Calculated properties

With HSE, we obtain for an isolated sheet of Hf2TiS6 [C2/m] (2L) a calculated electronic band gap of 1.40 eV.

Calculations on Sr2HfPbO6 [P4/mmm] with GGA-PBE yield a calculated electronic band gap of 2.00 eV.

Calculations on the Na2HF(110) surface [P4/mmm] (7.0 Å slab) with HSE06@PBE yield a calculated electronic band gap of 4.60 eV.

Calculations on an isolated sheet of 4H-lead iodide (2L) with PBE0@PBE yield a calculated electronic band gap of 3.84 eV. In experiments on PbI2 (P63mc), the optical gap is 2.58 eV (nanostructure, 3 layers, 3 nm, 4 K, exciton photoluminescence peak wavelength).